Calculated properties

Crystal & Space group & Case & measured & Method & Result \\
\hline
Cs3VO4 & Imm2 & in the unit cell of Cs3TaO4 & - & HSE06 & nearest-neighbor distance averaged over all atoms 2.165 Å; V-site bond length averaged over the 4 nearest neighbours 1.717 Å \\
CuMnGaS3 & P1 & moments aligned in the same direction & - & r2SCAN & volume 20 Å³/atom \\
zinc-blende ZnPo & - & - & volume = 31.39 Å³/atom (diffraction) & LDA & volume 31 Å³/atom \\
C10H12N2 & P21/c & under 2 GPa pressure & C10H12N2 (P21/c) at ambient pressure: volume = 9.28 Å³/atom (298 K, diffraction) & rVV10 & volume 8 Å³/atom \\